Simulation summary

Fe3Pd intermetallic [No. 71] | MACE-MPA-0 (machine-learned potential) | VRH shear modulus G 62.99 GPa | VRH Young's modulus 167.7 GPa | Poisson's ratio (Hill) 0.332 | longitudinal sound velocity vl (polycrystalline) 5.341 km s⁻¹ | speed of sound (shear waves, polycrystal) 2.682 km s⁻¹ | Debye temperature from elastic constants 381.0 K
Hf2RhZn3 intermetallic [No. 99] | PET-MAD-S 1.6 (machine-learned potential) | formation enthalpy -0.35 eV per atom
Mg4RhHg2Ag [R-3m] | SCAN+rVV10 (remark: doubtful: it includes the strain energy of another functional's geometry) | formation enthalpy -0.39 eV per atom
In4Al3N2As5 [No. 160] | r²SCAN | theoretical density 5.069 g/cm^3 | mean nearest-neighbour distance 2.347 Å | a-axis lattice constant 3.951 Å | c lattice constant 68.53 Å | average distance from the Al site to its first coordination shell 2.333 Å
BaBiBS4 [No. 12] | PET-MAD-S 1.6+D3(BJ) (machine-learned potential) | formation enthalpy -1.21 eV per atom
scandium oxychloride [No. 12] | HSE06+D3(BJ) (remark: doubtful) | hole effective mass mh* harmonically averaged over directions 1.413 m0
Cu2HgSiS2Se2 [Fmm2] | HSE | calculated lowest direct band-gap energy E_dir 1.383 eV | hole effective mass mh* harmonically averaged over directions 0.388 m0
CrVCo4Al2 intermetallic [No. 166] | PET-OMat-S (machine-learned potential) | minimum optical phonon frequency ω_min at the Γ point (imaginary modes negative) 160.8 cm⁻¹
silver nickel iodide AgNiI4 [No. 5] | WC | total magnetic moment per atom 0.00 Bohr magnetons per atom
magnesium antimonate [No. 162] | HSE | formation enthalpy -1.77 eV per atom [observed: MgSb2O6 (P42/mnm): formation enthalpy -1733 kJ/mol (at 298 K, from the Gibbs energy and entropy)]
FeCoCd [P63/mmc] | PET-OMat-S (machine-learned potential) (remark: without LO-TO splitting) | highest optical phonon frequency at Γ 242 cm⁻¹
V2Co4PtGeSi4 [No. 107], under 5 GPa pressure | GGA-PBEsol | DOS near EF (about ±0.4 eV) 0.670 states/eV per atom | maximum atom-resolved spin moment 0.000 μ_B
Pb2OSe [P4/nmm] | GGA-PBEsol | calculated lowest direct band-gap energy E_dir 1.231 eV
germanium monoselenide [No. 194], under 2 GPa pressure | r²SCAN | a-axis lattice constant 3.839 Å | c lattice constant 6.898 Å | theoretical density 5.720 g/cm^3 | mean nearest-neighbour distance 2.808 Å | d_min(Ge–first shell) 2.808 Å | maximum first-shell Ge–neighbour separation r_max 2.808 Å [observed: GeSe (Pnma) at ambient pressure: density 5.6 g/cm³]
C18H16O4S2 [No. 14] | rVV10 | V/N 9.8 Å^3/atom [observed: volume 10.39 Å³/atom (293 K, diffraction)]
Mn21B6As2 [No. 225] | GGA-PBE | V/N 10.1 Å^3/atom
LaY3Hf4O14 [R-3m], -1% biaxial strain in the (0001) plane | vdW-DF2 (remark: doubtful) | hole effective mass mh* harmonically averaged over directions 0.800 m0
niobium tantalum germanide NbTaGe [No. 139] | rSCAN | DOS near EF (about ±0.2 eV) 0.516 states/eV per atom
selenium(IV) oxide [No. 135] | rev-vdW-DF2 | strong-absorption edge at α = 10 × 10⁴ cm⁻¹ 3.761 eV | power reflection coefficient at 589 nm 16.22 % | real refractive index (589 nm) 2.348 | imaginary refractive index (589 nm) 0.000 | real refractive index (193 nm) 1.562 | imaginary refractive index (193 nm) 1.409 [observed: refractive index 1.76 (at 589 nm)]
CrAg7 intermetallic [No. 139] | SevenNet-0 (machine-learned potential) (remark: not the ground state) | V/N 18.0 Å^3/atom
ordered Mo0.75W0.25O3 [No. 8], +3% (001) biaxial strain | GW (G₀W₀@HSE06) | calculated Eg 4.08 eV
CaSn2Bi2 intermetallic [No. 166], -1% (10-10) biaxial strain | r²SCAN | DOS near EF (about ±0.2 eV) 0.067 states/eV per atom | E_strain 1.371 meV/atom | mean in-plane stress σ∥ (positive = tensile) -0.695 GPa
SiSeS [No. 57], Pbcm ordering, 33% unlike pairs | r2SCAN+D3(BJ) | formation enthalpy -0.65 eV per atom
dicobalt carbide [No. 58] | PBEsol+DMFT | highest long-lived on-site d-electron moment in the paramagnetic (PM) phase 0.216 μ_B | maximum equal-time d-shell moment 1.452 μ_B | mass enhancement m*/m 1.505
manganese(II) selenide [No. 166] | DFT-LDA (remark: doubtful) | effective mass of electrons 1.29 m0
barium vanadium oxide BaVO3 [No. 221], ε_[111] = -3%, uniaxial | LAK | DOS near EF (about ±0.2 eV) 0.290 states/eV per atom | spin polarization P close to the Fermi level 99.65 %
strontium platinum nickel oxide Sr2PtNiO6 [No. 148] | PET-OMat-S (machine-learned potential) | single-crystal elastic constant C44 42.50 GPa | Poisson's ratio (Hill) 0.337 | longitudinal sound velocity vl (polycrystalline) 5.199 km s⁻¹ | speed of sound (shear waves, polycrystal) 2.579 km s⁻¹ | Debye temperature from elastic constants 369.5 K
Fe2MnPdNi4 intermetallic [No. 123] | GGA-PBEsol | VRH shear modulus G 89.47 GPa | VRH Young's modulus 231.9 GPa | single-crystal elastic constant C11 241.6 GPa | single-crystal elastic constant C12 162.4 GPa | single-crystal elastic constant C13 153.0 GPa | single-crystal elastic constant C33 292.1 GPa
YV2Fe10 intermetallic [No. 71] | GGA-PBE | formation enthalpy -0.07 eV per atom
Si5Se7 [C2/m] | PET-OMat-S (machine-learned potential) (remark: doubtful: it relaxed to a cell whose proportions differ from the given one's by over 8%) | bulk modulus K 21 GPa
AlAsSSe3 [No. 1], ε_[010] = -0.8%, uniaxial | HSE | calculated lowest direct band-gap energy E_dir 2.164 eV | E_strain 0.105 meV/atom | uniaxial stress (+ tensile, − compressive) -0.143 GPa
ordered NbSe0.5S0.5 [No. 8], +2% (001) biaxial strain | PET-MAD-S 1.6 (machine-learned potential) | V/N 17.1 Å^3/atom